Computed values

At the DFT-PBE level, B₄P₃N (space group P4̄3m) shows a cell volume per atom of 10.2 Å3/atom.
At the MACE-MPA-0 (machine-learned potential) level, Ga₂AgTi (space group P3m1) shows a cell volume per atom of 17.1 Å3/atom.
According to DFT-PBEsol, Cu₃Zn₂Be (space group P3̄m1) has a cell volume per atom of 11.5 Å3/atom.
According to DFT-PBEsol, ZrCo₂Si₂ (space group Fmmm) has a cell volume per atom of 13.2 Å3/atom.
According to DFT-PBEsol, Ru₂LaSi₂ (space group I4/mmm) has a cell volume per atom of 17.4 Å3/atom.
At the DFT-PBEsol level, AlLiSi (space group F4̄3m) shows a cell volume per atom of 17.1 Å3/atom. Measurements on it find a volume of 17.38 Å³/atom (diffraction).
According to DFT-PBE, AlInNSb (space group R3m) has a cell volume per atom of 22.3 Å3/atom.
At the DFT (LDA) level, L21 GaNi₂Hf shows a cell volume per atom of 13.1 Å3/atom. In the lab, it shows a volume of 13.81 Å³/atom (diffraction).